Simulation summary

Mo$_2$N$_3$ (Cmc2$_1$), double counting: following, bands: r2scan, kelvin: 600 / r2SCAN+DMFT at 600 K, paramagnetic / energy gap from paramagnetic DMFT 0.0 eV / ratio of the DMFT effective mass to the band mass 1.10 / DMFT Sommerfeld coefficient per mole of formula units 6.7 mJ/(mol K²) / largest screened local moment along one axis from paramagnetic DMFT 0.10 Bohr magnetons / maximum instantaneous local moment along a single axis (DMFT) 1.68 Bohr magnetons
Hf$_6$Ti$_{20}$FeC$_{27}$ (Fm$\bar{3}$m), double counting: fixed, bands: r2scan, kelvin: 600 / r2SCAN+DMFT at 600 K with a fixed double counting, paramagnetic / energy gap from paramagnetic DMFT 0.0 eV / largest screened local moment along one axis from paramagnetic DMFT 1.08 Bohr magnetons / maximum instantaneous local moment along a single axis (DMFT) 1.91 Bohr magnetons
Co$_3$PdAs$_2$ (P4mm), double counting: fixed, bands: r2scan, kelvin: 600 / r2SCAN+DMFT at 600 K with a fixed double counting, paramagnetic / energy gap from paramagnetic DMFT 0.0 eV / largest screened local moment along one axis from paramagnetic DMFT 0.73 Bohr magnetons / maximum instantaneous local moment along a single axis (DMFT) 1.55 Bohr magnetons
NbFeCoGa (F$\bar{4}$3m), double counting: fixed, bands: r2scan, kelvin: 600 / r2SCAN+DMFT at 600 K with a fixed double counting, paramagnetic / energy gap from paramagnetic DMFT 0.0 eV / largest screened local moment along one axis from paramagnetic DMFT 0.65 Bohr magnetons / maximum instantaneous local moment along a single axis (DMFT) 1.78 Bohr magnetons
Ti$_2$VAl (Cmcm), double counting: fixed, bands: pbesol, kelvin: 600 / PBEsol+DMFT at 600 K with a fixed double counting, paramagnetic / energy gap from paramagnetic DMFT 0.0 eV / ratio of the DMFT effective mass to the band mass 1.62 / DMFT Sommerfeld coefficient per mole of formula units 17.7 mJ/(mol K²) / largest screened local moment along one axis from paramagnetic DMFT 1.03 Bohr magnetons / maximum instantaneous local moment along a single axis (DMFT) 2.12 Bohr magnetons
BaVO3 (R-3m), double counting: following, bands: r2scan, kelvin: 600 / r2SCAN+DMFT at 600 K, paramagnetic / energy gap from paramagnetic DMFT 0.0 eV
Sc$_2$TiCoC$_3$ (P4/mmm), double counting: fixed, bands: r2scan, kelvin: 600 / r2SCAN+DMFT at 600 K with a fixed double counting, paramagnetic / energy gap from paramagnetic DMFT 0.0 eV / largest screened local moment along one axis from paramagnetic DMFT 0.85 Bohr magnetons / maximum instantaneous local moment along a single axis (DMFT) 1.58 Bohr magnetons
Ti$_3$Mn$_2$FeN (F$\bar{4}$3m), double counting: fixed, bands: pbesol, kelvin: 600 / PBEsol+DMFT at 600 K with a fixed double counting, paramagnetic / energy gap from paramagnetic DMFT 0.0 eV / ratio of the DMFT effective mass to the band mass 1.70 / DMFT Sommerfeld coefficient per mole of formula units 34.0 mJ/(mol K²) / largest screened local moment along one axis from paramagnetic DMFT 0.87 Bohr magnetons / maximum instantaneous local moment along a single axis (DMFT) 2.27 Bohr magnetons
Ta$_2$Co$_3$Si (Cmcm) / PBEsol+DMFT at 600 K with a fixed double counting, paramagnetic / energy gap from paramagnetic DMFT 0.0 eV / ratio of the DMFT effective mass to the band mass 1.26 / DMFT Sommerfeld coefficient per mole of formula units 18.0 mJ/(mol K²) / maximum instantaneous local moment along a single axis (DMFT) 1.45 Bohr magnetons / largest screened local moment along one axis from paramagnetic DMFT 0.21 Bohr magnetons
MgFe3Cu2Al4 (P4/mmm), double counting: fixed, bands: pbesol, kelvin: 600 / PBEsol+DMFT at 600 K with a fixed double counting, paramagnetic / energy gap from paramagnetic DMFT 0.0 eV / ratio of the DMFT effective mass to the band mass 1.82 / DMFT Sommerfeld coefficient per mole of formula units 43.5 mJ/(mol K²) / largest screened local moment along one axis from paramagnetic DMFT 0.97 Bohr magnetons / maximum instantaneous local moment along a single axis (DMFT) 1.88 Bohr magnetons
Ca$_2$CuCoN$_2$ (Pmmm), double counting: fixed, bands: pbesol, kelvin: 600 / PBEsol+DMFT at 600 K with a fixed double counting, paramagnetic / energy gap from paramagnetic DMFT 0.0 eV / largest screened local moment along one axis from paramagnetic DMFT 1.50 Bohr magnetons / maximum instantaneous local moment along a single axis (DMFT) 1.80 Bohr magnetons
ZrTi3CrMn3Fe4 (R3m), u: 5.6, double counting: fixed, bands: pbesol, kelvin: 600 / PBEsol+DMFT at 600 K with U = 5.6 eV and a fixed double counting, paramagnetic / energy gap from paramagnetic DMFT 0.0 eV / ratio of the DMFT effective mass to the band mass 1.88 / DMFT Sommerfeld coefficient per mole of formula units 96.8 mJ/(mol K²) / largest screened local moment along one axis from paramagnetic DMFT 0.88 Bohr magnetons / maximum instantaneous local moment along a single axis (DMFT) 2.22 Bohr magnetons
CrMnAlC (Pmma), double counting: fixed, bands: r2scan, kelvin: 600 / r2SCAN+DMFT at 600 K with a fixed double counting, paramagnetic / energy gap from paramagnetic DMFT 0.0 eV / largest screened local moment along one axis from paramagnetic DMFT 1.15 Bohr magnetons / maximum instantaneous local moment along a single axis (DMFT) 2.24 Bohr magnetons
Ti$_{11}$CrAl$_6$N$_6$ (P31m), double counting: following, bands: r2scan, kelvin: 600 / r2SCAN+DMFT at 600 K, paramagnetic / energy gap from paramagnetic DMFT 0.0 eV
Nb$_6$Mn$_6$BeSi$_5$ (P$\bar{6}$2m), u: 6.5, j: 0.84, double counting: fixed, bands: r2scan, kelvin: 660 / r2SCAN+DMFT at 660 K with U = 6.5 eV, J = 0.84 eV and a fixed double counting, paramagnetic / energy gap from paramagnetic DMFT 0.0 eV / largest screened local moment along one axis from paramagnetic DMFT 1.25 Bohr magnetons / maximum instantaneous local moment along a single axis (DMFT) 2.38 Bohr magnetons
La$_{20}$Mn$_8$AgC$_{12}$Sb$_7$ (Fm$\bar{3}$m), double counting: fixed, bands: pbesol, kelvin: 600 / PBEsol+DMFT at 600 K with a fixed double counting, paramagnetic / energy gap from paramagnetic DMFT 0.0 eV / ratio of the DMFT effective mass to the band mass 1.38 / DMFT Sommerfeld coefficient per mole of formula units 131.6 mJ/(mol K²) / largest screened local moment along one axis from paramagnetic DMFT 0.51 Bohr magnetons / maximum instantaneous local moment along a single axis (DMFT) 1.95 Bohr magnetons
Mo2Ga2C (P63/mmc) / r2SCAN+DMFT at 600 K with a fixed double counting, paramagnetic / energy gap from paramagnetic DMFT 0.0 eV / ratio of the DMFT effective mass to the band mass 1.10 / DMFT Sommerfeld coefficient per mole of formula units 4.7 mJ/(mol K²) / maximum instantaneous local moment along a single axis (DMFT) 1.74 Bohr magnetons / largest screened local moment along one axis from paramagnetic DMFT 0.09 Bohr magnetons; vs experimental value: band gap 0 eV (metallic, no gap)
Mo$_3$C$_2$ (R$\bar{3}$c) / r2SCAN+DMFT at 600 K with a fixed double counting, paramagnetic / energy gap from paramagnetic DMFT 0.0 eV / ratio of the DMFT effective mass to the band mass 1.12 / DMFT Sommerfeld coefficient per mole of formula units 9.7 mJ/(mol K²) / maximum instantaneous local moment along a single axis (DMFT) 1.73 Bohr magnetons / largest screened local moment along one axis from paramagnetic DMFT 0.09 Bohr magnetons; vs experimental value: Mo3C2 (phase not stated): band gap 0 eV (metallic, no gap)
Mn$_2$RuP (P4/mmm), double counting: fixed, kelvin: 600 / r2SCAN+DMFT at 600 K with a fixed double counting, paramagnetic / energy gap from paramagnetic DMFT 0.0 eV / maximum instantaneous local moment along a single axis (DMFT) 3.07 Bohr magnetons
Co2CrSi (Fm-3m) / PBEsol+DMFT at 600 K with a fixed double counting, paramagnetic / energy gap from paramagnetic DMFT 0.0 eV / maximum instantaneous local moment along a single axis (DMFT) 3.12 Bohr magnetons / largest screened local moment along one axis from paramagnetic DMFT 2.70 Bohr magnetons
Mn2Co3Ga (P63/mmc), double counting: fixed, bands: r2scan, kelvin: 600 / r2SCAN+DMFT at 600 K with a fixed double counting, paramagnetic / energy gap from paramagnetic DMFT 0.0 eV / largest screened local moment along one axis from paramagnetic DMFT 3.58 Bohr magnetons / maximum instantaneous local moment along a single axis (DMFT) 3.74 Bohr magnetons
Zr$_6$CoIn$_2$ (P$\bar{6}$2m) / PBEsol+DMFT at 600 K with a fixed double counting, paramagnetic / energy gap from paramagnetic DMFT 0.0 eV / ratio of the DMFT effective mass to the band mass 1.02 / DMFT Sommerfeld coefficient per mole of formula units 34.7 mJ/(mol K²) / maximum instantaneous local moment along a single axis (DMFT) 1.45 Bohr magnetons / largest screened local moment along one axis from paramagnetic DMFT 0.09 Bohr magnetons
1T-VS2 (P-3m1), double counting: fixed, kelvin: 600 / PBEsol+DMFT at 600 K with a fixed double counting, paramagnetic / energy gap from paramagnetic DMFT 0.0 eV / ratio of the DMFT effective mass to the band mass 1.50 / DMFT Sommerfeld coefficient per mole of formula units 10.5 mJ/(mol K²) / largest screened local moment along one axis from paramagnetic DMFT 0.50 Bohr magnetons / maximum instantaneous local moment along a single axis (DMFT) 1.85 Bohr magnetons
TiMnFeAl (F$\bar{4}$3m), double counting: fixed, bands: r2scan, kelvin: 600 / r2SCAN+DMFT at 600 K with a fixed double counting, paramagnetic / energy gap from paramagnetic DMFT 0.0 eV / largest screened local moment along one axis from paramagnetic DMFT 1.74 Bohr magnetons / maximum instantaneous local moment along a single axis (DMFT) 2.44 Bohr magnetons